Simulation summary

- CdHg3S2Te2 (Cmm2): SevenNet-0 (machine-learned potential) (remark: without LO-TO splitting) highest zone-center phonon frequency 222 cm⁻¹
- tetragonal BaTiO3 (P4mm), +3% biaxial strain in the (100) plane, other dimensions held: rigid-ion Morse (force field) (remark: doubtful; without LO-TO splitting) highest zone-center phonon frequency 604 cm⁻¹ [lab value: unstrained BaTiO3 (P4mm): highest zone-centre phonon = 515 cm⁻¹ (single crystal, Raman)]
- Ga2Ca (P63/mmc), +2% equibiaxial strain in (0001): PET-OMat-S (machine-learned potential) (remark: without LO-TO splitting) highest zone-center phonon frequency 223 cm⁻¹
- rock-salt InAs (Fm-3m), +0.8% biaxial strain in the (111) plane: DFT-LDA (remark: without LO-TO splitting) highest zone-center phonon frequency 125 cm⁻¹ [lab value: unstrained InAs (F-43m): highest zone-centre phonon = 215 cm⁻¹ (polycrystal, far-infrared reflectivity)]
- Hg3Se2Te (Imm2): Stillinger-Weber (force field) (remark: without LO-TO splitting) highest zone-center phonon frequency 211 cm⁻¹
- Sn2SSe (Pmn21), 2 GPa: r2SCAN+rVV10 (remark: without LO-TO splitting) highest zone-center phonon frequency 266 cm⁻¹
- magnesium silicon nitride (R3m), +3% biaxial (0001) strain at constant perpendicular cell length: DFT (PBE) (remark: without LO-TO splitting) highest zone-center phonon frequency 994 cm⁻¹ [lab value: unstrained MgSiN2 (wurtzite-derived orthorhombic, Pna21): highest zone-centre phonon = 1026 cm⁻¹ (powder, Raman)]
- α-disodium molybdate, +2% equibiaxial strain in (001): DFT (PBEsol) (remark: without LO-TO splitting) highest zone-center phonon frequency 888 cm⁻¹ [lab value: unstrained Na2MoO4 (cubic spinel, Fd-3m): highest zone-centre phonon = 888 cm⁻¹ (powder, 300 K, Raman spectroscopy)]